Calculated properties

With PBEsol+D3, we obtain for Ga3AlPAs3 (Cm) (+0.8% biaxial strain in the (010) plane) a me* of 0.07 m₀. Calculations on TiNbCo4 (Pmma, No. 51) (+1.6% biaxial strain in the (010) plane) with PBEsol (remark: doubtful) yield a shortest bond length from Nb to its first coordination sphere of 2.732 Å. Calculations on WSTe (P-6m2, No. 187) (+3.6% uniaxial strain along [11-20]) with LDA (remark: doubtful: it includes the strain energy of another functional's geometry) yield a strain-induced change in total energy of 17.26 meV/atom. With AM05, we obtain for NbPtTe4 (P2/m) (remark: doubtful: it includes the strain energy of another functional's geometry) a formation energy of -0.3 eV atom⁻¹. With SevenNet-0 (machine-learned potential), we obtain for Pd6Si2Ge (P3, No. 143) (remark: doubtful: it relaxed to a cell whose proportions differ from the given one's by over 8%) a shear modulus (VRH average) of 22.76 GPa, a Young's modulus (Voigt–Reuss–Hill average) of 65.05 GPa, a highest Γ-point phonon frequency of the simulation cell of 343.3 cm⁻¹, a total energy with respect to the P-6-ordered phase of 14.42 meV/atom, a Poisson's ratio (Hill) of 0.429 and a longitudinal sound velocity vl (polycrystalline) of 4.399 km s⁻¹. Calculations on Pb2HfZrO6 (P4mm, No. 99) (-1.6% biaxial strain in the (110) plane) with SevenNet-l3i5+D3(BJ) (machine-learned potential) yield a strain-induced change in total energy of 6.723 meV/atom and a direction-averaged in-plane stress σip (positive for tension) of -4.850 GPa. With PBE, we obtain for GaAlBN3 (P3m1, No. 156) a cell length a of 2.993 Å, a cell parameter along the c axis of 14.67 Å, a ρ_calc of 4.365 g cm⁻³ and an average nearest-neighbor distance of 1.742 Å. Calculations on ScAuGe (P63mc) with LDA (VWN) (remark: doubtful: the average over energy may be far from the value at the Fermi level itself, and can even change the other way) yield a D(E) averaged from about 0.2 eV below to about 0.2 eV above EF of 0.327 states/eV per atom. Calculations on PbGe (I-4m2, No. 119) with PBE yield a formation energy of 0.3 eV atom⁻¹. With PBE, we obtain for Sn3Si2GeO12 (P2, No. 3) (at 5 GPa) a minimum optical phonon frequency ω_min at the Γ point (imaginary modes negative) of 56.92 cm⁻¹. With PBEsol, we obtain for a sheet of AlOCl a VBM depth below vacuum of 7.9 eV. Calculations on TaNbSb2 (Cc) with PET-OMat-S+D3(BJ) (machine-learned potential) yield a shear modulus (VRH average) of 65.45 GPa, a Young's modulus (Voigt–Reuss–Hill average) of 170.3 GPa, a highest Γ-point phonon frequency of the simulation cell of 258.8 cm⁻¹, a total energy with respect to the Pc-ordered phase of -0.524 meV/atom, a Poisson's ratio (Hill) of 0.301 and a longitudinal sound velocity vl (polycrystalline) of 4.718 km s⁻¹. Calculations on PbVCSn (Pmm2, No. 25) with LDA (remark: doubtful) yield an average vF of 3.040 10⁵ m/s. Calculations on Ti4CN3 (P4/mmm, No. 123) (+2% uniaxial strain along [001]) with PET-OMAD-S (machine-learned potential) yield an atomic volume of 10 Å³ per atom. With r2SCAN+rVV10, we obtain for Bi3SbSe3Te3 (Pm, No. 6) a computed Eg of 0.7 eV. With optB88-vdW, we obtain for HfWS4 (C2/m, No. 12) a D(E) averaged from about 0.2 eV below to about 0.2 eV above EF of 0.507 states/eV per atom. Calculations on gamma-Li3AsO4 (-0.75% biaxial strain in the (001) plane) with PBE yield a computed Eg of 4.2 eV. With PBEsol, we obtain for rock-salt BaSe (Fm-3m, No. 225) an atomic volume of 35 Å³ per atom. Experimentally, BaSe (Fm-3m) has a volume of 35.94 Å³/atom (diffraction). With r2SCAN, we obtain for Nb6SiC2N3 (Amm2, No. 38) a longest C–X distance (X = first-shell neighbor) of 2.296 Å. With GFN1-xTB (tight binding), we obtain for Pb6SeTe5 (P-3m1, No. 164) an atomic volume of 29 Å³ per atom. Calculations on In3AlN4 (P3m1) with GW (G0W0 from PBE) yield a computed minimum vertical band gap of 0.716 eV. Calculations on In2AlP2As (Cm) (-1% uniaxial strain along [010]) with PBEsol (remark: without LO-TO splitting) yield a highest Γ-point phonon frequency of 415 cm⁻¹. Calculations on InGaPAs (P3m1, No. 156) (-0.8% biaxial strain in the (0001) plane) with MACE-MPA-0 (machine-learned potential) yield an atomic volume of 25 Å³ per atom. Calculations on SiO2 (C2) (+3.6% shear strain between [100] and [010]) with PBE0@PBE yield a computed Eg of 8.3 eV. Experimentally, unstrained SiO2 (phase not stated) has a band gap of 8.8 eV. Calculations on Ga3Al2N2As3 (R3m, No. 160) with PBE yield a ρ_calc of 4.749 g cm⁻³, an average nearest-neighbor distance of 2.175 Å, a cell length a of 3.688 Å, a cell parameter along the c axis of 45.93 Å and an average of the 4 shortest interatomic distances from the N site of 2.121 Å. Calculations on a two-dimensional (2D) nanosheet of GaSe with PBEsol yield a CBM depth below vacuum of 4.2 eV. Calculations on a two-dimensional (2D) nanosheet of ZrNBr with PBEsol yield a CBM depth below vacuum of 4.6 eV. With PET-OMat-S (machine-learned potential), we obtain for A15 Ti3Hg a formation energy of -0.1 eV atom⁻¹. With LDA, we obtain for Sc2Ge2Se5 (P-3m1, No. 164) a me* of 0.23 m₀. With PET-MAD-S 1.6+D3(BJ) (machine-learned potential), we obtain for LiSbF2Br2 (Pmn21) a minimum optical phonon frequency ω_min at the Γ point (imaginary modes negative) of -42.36 cm⁻¹. With PBE, we obtain for WS3 (P4/nmm) a formation energy of -0.1 eV atom⁻¹. Calculations on zinc-blende CdTe (F-43m) (-0.5% uniaxial strain along [111]) with PBE yield a strain-induced change in total energy of 0.131 meV/atom and a uniaxial stress σ (positive in tension) of -0.231 GPa.